When Cd2Sb2O7 (space group Fd-3m) (-3% biaxial strain in the (001) plane, other dimensions held) is calculated with HSE06@PBE, the theoretical direct band gap is 2.419 eV.

When AlLu$_{2}$O$_{6}$Sc (space group P4/mmm, No. 123) (in the unit cell of La$_{2}$ScAlO$_{6}$) is calculated with LAK, the theoretical direct band gap is 3.116 eV.

We ran DFT-PBE on L12 Au$_{3}$Ni (remark: doubtful) and found that its D(E) averaged from about 0.2 eV below to about 0.2 eV above E$_{F}$ is 0.655 states/eV per atom.

When ordered Zr$_{0.5}$Hf$_{0.5}$SnO$_{4}$ (space group I-4, No. 82) is calculated with DFT-PBE, the m$_{e}$* is 0.42 m₀.

When wurtzite ZnO (space group P63mc) (-2% uniaxial strain along [11-20]) is calculated with DFT-PBE, the lowest zone-centre optic mode frequency (negative when imaginary) is 91.77 cm-1.

We ran PET-MAD-S 1.6 (machine-learned potential) on Ru2MoCN2 (space group P3m1) and found that its average volume per atom is 10.4 Å³ per atom.

We ran PBE+D3 on stannite Cu$_{2}$GeSe$_{4}$Zn and found that its theoretical band gap E$_{g}$ is 0.00 eV. In experiments on Cu2GeSe4Zn (phase not stated), the band gap is 1.6 eV (direct).

When ordered W$_{0.25}$Mo$_{0.75}$S$_{2}$ (space group Imm2, No. 44) is calculated with r2SCAN+D3(BJ) (remark: doubtful), the m$_{e}$* is 0.62 m₀.

We ran mBJ on LiInO2 (space group P41212) and found that its m$_{e}$* is 0.49 m₀.

We ran DFT-PBEsol on HgMn$_{3}$Te$_{4}$ (space group P-3m1, No. 164) and found that its D(E) averaged from about 0.2 eV below to about 0.2 eV above E$_{F}$ is 0.632 states/eV per atom, its degree of spin polarisation around E$_{F}$ is -10.76 % and its largest atomic spin magnetic moment is 3.445 Bohr magnetons.

When HfO$_{3}$Sr (space group Imma, No. 74) is calculated with PET-MAD-S 1.6 (machine-learned potential), the average volume per atom is 13.7 Å³ per atom.

We ran DFT-PBE on Hf4BNS2 (space group P-3m1) (remark: doubtful) and found that its D(E) averaged from about 0.2 eV below to about 0.2 eV above E$_{F}$ is 0.120 states/eV per atom.

When Li$_{2}$O$_{6}$SeZr (space group R3, No. 146) is calculated with DFT (r2SCAN), the average volume per atom is 9.9 Å³ per atom.

We ran DFT (r2SCAN) on rock-salt AgBr (space group Fm-3m) (-1% biaxial strain in the (111) plane) and found that its average volume per atom is 24.0 Å³ per atom. When unstrained AgBr (Fm-3m) is measured, the volume is 24.04 Å³/atom (diffraction).

When CdHg5Te6 (space group C2) is calculated with DFT-PBEsol (remark: doubtful: it includes the strain energy of another functional's geometry), the heat of formation is -0.12 eV per atom.

When In3GaSbP3 (space group R3m) (-0.5% biaxial strain in the (0001) plane) is calculated with hybrid DFT (HSE06), the theoretical band gap E$_{g}$ is 0.86 eV.

When AuCu$_{2}$ (space group P-3m1, No. 164) (under uniaxial strain of -2% in the [0001] direction) is calculated with EAM (force field) (remark: without LO-TO splitting), the highest-frequency Γ mode without LO–TO splitting is 271 cm-1.

We ran MACE-MPA-0 (machine-learned potential) on ordered Sn$_{0.375}$Si$_{0.625}$ (space group P-43m, No. 215) (under uniaxial strain of +2.4% in the [111] direction) and found that its average volume per atom is 26.0 Å³ per atom.

We ran DFT (LDA) on In$_{4}$Pt (space group Im-3m, No. 229) and found that its heat of formation is -0.08 eV per atom.

We ran DFT (LDA) on InMn$_{6}$Sb (space group P-6m2, No. 187) (ISPIN = 1) and found that its D(E) averaged from about 0.2 eV below to about 0.2 eV above E$_{F}$ is 2.486 states/eV per atom.

We ran DFT (r2SCAN) on Sn2Ba2Se3Te3 (space group P-6m2, hexagonal) and found that its theoretical band gap E$_{g}$ is 0.00 eV.

When HfO$_{2}$ (space group P4$_{2}$/nmc, No. 137) (-3.6% biaxial strain in (001), no Poisson relaxation) is calculated with DFT-PBEsol, the static dielectric constant ε$_{0}$ is 26.8. When unstrained HfO2 (phase not stated) is measured, the static permittivity is 25 (298 K).

We ran PET-OMAD-S (machine-learned potential) on β-BiF$_{3}$ ((001) biaxial strain, ε = -1.5%) and found that its E$_{strained}$ − E$_{unstrained}$ is 2.263 meV/atom and its average in-plane stress (σ$_{xx}$ + σ$_{yy}$)/2 (tensile > 0) is -1.735 GPa.

We ran PET-OMat-S (machine-learned potential) on Co$_{2}$CrFeP$_{2}$ (space group P-62m, No. 189) (remark: without LO-TO splitting) and found that its highest-frequency Γ mode without LO–TO splitting is 439 cm-1.

We ran DFT-PBEsol on LuO$_{3}$Sc (space group P3m1, No. 156) (under uniaxial strain of -1% in the [1-100] direction) and found that its cell length a is 3.435 Å, its length of lattice vector c is 5.595 Å, its density ρ is 7.705 g/cc, its nearest-neighbor distance averaged over all atoms is 2.130 Å, its smallest first-neighbour distance of scandium is 2.042 Å and its distance from Sc to its farthest first-shell neighbor is 2.100 Å.

When ordered CdSe$_{0.75}$Te$_{0.25}$ (space group P3m1, No. 156) is calculated with DFT (r2SCAN), the cell length a is 4.417 Å, the length of lattice vector c is 14.42 Å, the density ρ is 5.551 g/cc and the nearest-neighbor distance averaged over all atoms is 2.680 Å.

When ordered ZnSn$_{0.5}$Si$_{0.5}$O$_{3}$ (space group R3, No. 146) ((0001) biaxial strain, ε = +1%) is calculated with optB88-vdW, the hole conductivity effective mass (directional harmonic mean) is 2.381 m₀.

When SnSiS4 (space group P2/m) is calculated with PBE+D3(BJ), the density ρ is 3.773 g/cc, the nearest-neighbor distance averaged over all atoms is 2.379 Å, the cell length a is 5.788 Å, the unit-cell parameter b is 3.455 Å, the length of lattice vector c is 6.053 Å and the β angle of the conventional unit cell is 90.47 degrees.

We ran DFT-PBEsol on Na3ScAs2 (space group Cmmm) (at 2 GPa) and found that its cell length a is 8.366 Å, its unit-cell parameter b is 11.00 Å, its length of lattice vector c is 3.561 Å, its density ρ is 2.673 g/cc, its nearest-neighbor distance averaged over all atoms is 2.710 Å and its smallest first-neighbour distance of sodium is 2.755 Å.

We ran LDA (VWN) on CsCl-type AgLi and found that its D(E) averaged from about 0.2 eV below to about 0.2 eV above E$_{F}$ is 0.293 states/eV per atom.

When NaScFe2O4 (space group P4/mmm) is calculated with DFT-PBE, the average volume per atom is 11.3 Å³ per atom.

When ordered Sr$_{0.5}$Ca$_{0.5}$TiO$_{3}$ (space group P4mm, No. 99) (in the unit cell of SrPbTi$_{2}$O$_{6}$) is calculated with PW91 (remark: doubtful), the m$_{e}$* is 0.65 m₀.